1. monoclinic NiWO₄, -1.5% biaxial strain in the (100) plane: HSE06 hybrid DFT (remark: not the ground state; without LO-TO splitting) top optical phonon 921 cm⁻¹ [measured: unstrained NiWO4 (wolframite, monoclinic, P2/c): highest zone-centre phonon = 891 cm⁻¹ (powder, Raman)]
2. Ca₃SiO [Imma]: DFT (PBEsol) (remark: without LO-TO splitting) top optical phonon 389 cm⁻¹
3. LaHf₂Zn [P4/mmm]: AM05 (remark: without LO-TO splitting) top optical phonon 166 cm⁻¹
4. β-TeO₃: PBEsol+D3(BJ) (remark: without LO-TO splitting) top optical phonon 808 cm⁻¹
5. NaAg₄Br₅ [I4/mmm], -1.6% biaxial strain in the (001) plane: GFN1-xTB (tight binding) (remark: without LO-TO splitting) top optical phonon 158 cm⁻¹
6. HfZr₂SnO₈ [P4̄2m]: DFT (PBEsol) (remark: without LO-TO splitting) top optical phonon 704 cm⁻¹
7. scheelite-type ScVO4 [I41/a], +1.5% biaxial strain in the (001) plane: DFT (PBEsol) (remark: without LO-TO splitting) top optical phonon 808 cm⁻¹ [measured: unstrained ScVO4 (I41/a): highest zone-centre phonon = 826.1 cm⁻¹ (powder, Raman)]
8. ordered HgGe₀.₅Si₀.₅Bi₂ [I4̄]: rev-vdW-DF2 (remark: without LO-TO splitting) top optical phonon 263 cm⁻¹